InPb in No. 187 by r2SCAN → formation enthalpy 0.0 eV/atom [experiment: InPb (alloy, Fm-3m): formation enthalpy 2.594 kJ/mol, or 0.01344 eV/atom (315 K, liquid tin solution calorimetry)]